Calculated properties

With GGA-PBEsol, we obtain for Heusler SnCo2Ti (Fm-3m) a bulk modulus K of 185 GPa.

With SevenNet-0 (machine-learned potential), we obtain for SnSi2Ge3 (Imm2) (under biaxial strain of +2.4% in the (001) plane, other dimensions fixed) a total energy per atom referenced to zero strain of 9.580 meV atom⁻¹ and an average in-plane normal stress (+ tensile, − compressive) of 2.499 GPa.

With GW (G₀W₀@PBE), we obtain for ordered Sc0.5Ga0.5N (P3m1) a calculated direct band gap of 3.204 eV.

With PBE+D3(BJ), we obtain for ordered In0.5Ga0.5S (P-6m2) ((0001) biaxial strain, ε = +1%) a reciprocal of the direction-averaged inverse hole effective mass of 0.320 m₀, a total energy per atom referenced to zero strain of 1.348 meV atom⁻¹ and an average in-plane normal stress (+ tensile, − compressive) of 1.049 GPa.

Calculations on GaAl2K (F-43m) (cell parameters taken from KIn2Ga) with PET-MAD-S 1.6 (machine-learned potential) yield a C11 of 20.99 GPa, a C12 of 6.46 GPa and a C44 of -77.28 GPa.

Calculations on ordered Hf0.5Zr0.5N (P-6m2) with PW91 yield an average volume per atom of 12.0 Å3/atom.

Calculations on AlGa2In2As5 (Imm2) ((001) biaxial strain, ε = +1.2%) with PET-MAD-S 1.6 (machine-learned potential) yield an average volume per atom of 25.3 Å3/atom.

With PBE+U, we obtain for W3MnRb2O12 (R-3m) a total magnetic moment per atom of 0.17 Bohr magnetons per atom.

Calculations on CuRh4Fe5 (P4/m) with MACE-MPA-0 (machine-learned potential) yield a lowest ω_opt(Γ) (< 0 if imaginary) of 81.63 cm⁻¹.

Calculations on Pb2ZrNbO6 (Fm-3m) with GGA-PBEsol yield an average volume per atom of 13.7 Å3/atom.

Calculations on NiRhCo2P2 (P-62m) with DFT-LDA yield a highest spin moment of any atom of 0.085 μ_B.

With GGA-PBE, we obtain for SrLa4HgSe8 (I-4) an E_form of -1.72 eV/atom.

Calculations on NiMo2 (P-3m1) (cell parameters taken from Ru2Ni) with GGA-PBEsol yield a N(E) within ~0.2 eV of E_F of 0.953 states/eV per atom, a Fermi-surface average of v_F of 3.964 10⁵ m/s, a Drude plasma energy ħω_p averaged over directions of 7.058 eV, an intraband plasma frequency ω_p (E ∥ ab) of 8.214 eV, an unscreened plasma frequency along c of 3.811 eV and a direction-averaged ρλ of 5.621 10⁻¹⁶ Ω m².

Calculations on SnTiS4 (Cmmm) (cell parameters taken from HfSnS4) with GGA-PBEsol (remark: doubtful) yield a N(E) within ~0.2 eV of E_F of 0.151 states/eV per atom.

Calculations on zinc-blende InSb (F-43m) (+3% biaxial strain in the (001) plane, other dimensions held) with PET-OMat-S (machine-learned potential) (remark: without LO-TO splitting) yield a highest optical phonon frequency at Γ of 148 cm⁻¹. In the lab, unstrained InSb (zinc blende, F-43m) shows a highest zone-centre phonon of 180 cm⁻¹ (Raman spectroscopy).

Calculations on YNi2B2C (I4/mmm) with GGA-PBE yield a N(E) within ~0.2 eV of E_F of 0.460 states/eV per atom.

Calculations on ScTi4TaGa8 (C2/m) (-3% uniaxial strain along [001]) with DFT-LDA yield a N(E) within ~0.4 eV of E_F of 0.672 states/eV per atom.

Calculations on cubic SbK3 with GGA-PBE (remark: without LO-TO splitting) yield a highest optical phonon frequency at Γ of 112 cm⁻¹.

Calculations on 1T-NiTe2 (P-3m1) with WC yield a N(E) within ~0.2 eV of E_F of 0.540 states/eV per atom and a Fermi-surface average of v_F of 5.932 10⁵ m/s.

With PET-OMAD-S (machine-learned potential), we obtain for ordered Si0.5Ge0.25Sn0.25 (P3m1) ([1-100] axis strained by -2.25%, remaining dimensions unchanged) a total energy per atom referenced to zero strain of 4.237 meV atom⁻¹ and a σ_uniaxial (tensile > 0) of -2.553 GPa.

Calculations on ordered Hg0.5Mg0.5Se (P3m1) with GGA-PBEsol (remark: without LO-TO splitting) yield a highest optical phonon frequency at Γ of 270 cm⁻¹.

With MS2, we obtain for Ti2TaNbSi4 (Pmmm) a N(E) within ~0.2 eV of E_F of 0.417 states/eV per atom.

Calculations on SnNi3 (P6_3/mmc) with GGA-PBEsol (remark: doubtful) yield a N(E) within ~0.2 eV of E_F of 0.584 states/eV per atom.

Calculations on Ge3Pb5C5Sn3 (P3m1) with rev-vdW-DF2 yield an E_form of 0.93 eV/atom.